1. TaVH3 (Cmme): DFT-r2SCAN net magnetic moment 0.0 μB/atom
2. Rb2HgSnSe4 (I-42m): DFT-r2SCAN static dielectric constant 10
3. Ir₂Lu₄Sb₃ (P3̄m1): r²SCAN, from the Fermi surface mean plasma frequency 2.23 eV
4. HgZnAsO₅H (Pnma): r²SCAN+rVV10 net magnetic moment 0.0 μB/atom
5. RhScNaH₆ (F4̄3m): anisotropic Eliashberg theory in r²SCAN superconducting temperature by anisotropic Eliashberg theory in r2SCAN 2.1 K
6. PbBaBr₂F₂ (P4mm): Pollmann-Büttner model on r²SCAN+rVV10, with the ions' screening binding energy of the direct exciton with the ions' screening 0.0831 eV, radius of the direct exciton with the ions' screening 6.5 Å
7. Al₂Pt₂Sr (P4/nmm): DFT-r2SCAN net magnetic moment 0.0 μB/atom
8. AgAlO2 (Pna21): DFT-r2SCAN net magnetic moment 0.0 μB/atom
9. Ti₂Zr₃Si₃B (P6₃/mcm): DFT-r2SCAN volume 16 Å³/atom
10. Na2CO3 (Cc): DFT-PBEsol formation energy -1.8 eV/atom; vs lab value: Na2CO3 (C2/m): formation enthalpy -1130.7 kJ/mol (298.15 K)
11. Au₃AgSc (Cm): DFT-r2SCAN net magnetic moment 0.0 μB/atom
12. ICl (Aem2): r²SCAN+rVV10 formation energy -0.2 eV/atom; vs lab value: ICl (P21/c): formation enthalpy -8.4 kcal/mol (298 K)
13. VNi2P2 (R-3m): DFT-r2SCAN volume 12 Å³/atom
14. La2WO6 (I-42m): DFT-r2SCAN volume 17 Å³/atom; vs lab value: La2WO6 (Pmn21): volume 15.04 Å³/atom (298 K, diffraction)
15. RbZr2F9 (Pnma): DFT-r2SCAN formation energy -3.9 eV/atom
16. Mo2ReTc (P42/mmc): DFT-PBEsol logarithmic mean energy of the phonons that couple 15.0 meV, London penetration depth without defects 54 nm, coherence length without defects 12 nm, spread of the superconducting gap over the Fermi surface 28 %, product of λ and the phonons' mean square energy 413 meV²